Calculated properties

SrBiPO6 (P312), on the lattice of BaBiPO6 by GGA-PBEsol (remark: without LO-TO splitting) => highest zone-center phonon frequency 662 cm⁻¹
cristobalite-type PNO (I2_12_12_1), +0.8% uniaxial strain along [100] by r2SCAN+D4 (remark: without LO-TO splitting) => highest zone-center phonon frequency 1281 cm⁻¹
ZrGeO4 (Cmmm), -1.5% biaxial strain in the (001) plane by GAM (remark: without LO-TO splitting) => highest zone-center phonon frequency 766 cm⁻¹ [experimental value: unstrained ZrGeO4 (I41/a): highest zone-centre phonon 802 cm⁻¹ (powder, Raman spectroscopy)]
Pt3Pd3Ag3AlIn2 (Cmm2) by r2SCAN meta-GGA (remark: without LO-TO splitting) => highest zone-center phonon frequency 282 cm⁻¹
PbCdSn2Sb4 (I-4) by r2SCAN meta-GGA (remark: without LO-TO splitting) => highest zone-center phonon frequency 168 cm⁻¹
ordered Cd0.2Zn0.8Se0.2Te0.8 (R3m), +2.4% biaxial strain in the (10-10) plane by Stillinger-Weber (force field) (remark: without LO-TO splitting) => highest zone-center phonon frequency 296 cm⁻¹
ordered SnS0.25Se0.25Te0.5 (R3m), on the lattice of Pb4SSeTe2 by MACE-MPA-0 (machine-learned potential) (remark: without LO-TO splitting) => highest zone-center phonon frequency 186 cm⁻¹
Sn3H12GaN (R3m) by HSE06+D3 (remark: without LO-TO splitting) => highest zone-center phonon frequency 1989 cm⁻¹
Ti2Sn3S7Se3 (P3m1), -0.75% uniaxial strain along [11-20] by rVV10 (remark: without LO-TO splitting) => highest zone-center phonon frequency 343 cm⁻¹
HfRuCoAl (F-43m) by r2SCAN meta-GGA (remark: without LO-TO splitting) => highest zone-center phonon frequency 299 cm⁻¹
SrLiBi (P63/mmc) by DFT-LDA (remark: without LO-TO splitting) => highest zone-center phonon frequency 364 cm⁻¹
BaPdH6 (R-3m), on the lattice of SrPdH6 by HSE06 hybrid DFT (remark: without LO-TO splitting) => highest zone-center phonon frequency 2077 cm⁻¹
ZrIrCoAl (F-43m) by PET-OMat-S (machine-learned potential) (remark: without LO-TO splitting) => highest zone-center phonon frequency 272 cm⁻¹
Ti2SiPTe2 (P-4m2), on the lattice of Hf2SiPTe2 by HSE06+D3(BJ) (remark: doubtful; without LO-TO splitting) => highest zone-center phonon frequency 397 cm⁻¹
L12 Fe3Ga by HSE06 hybrid DFT (remark: without LO-TO splitting) => highest zone-center phonon frequency 288 cm⁻¹
CSe (Pnma) by r2SCAN+D3(BJ) (remark: without LO-TO splitting) => highest zone-center phonon frequency 1061 cm⁻¹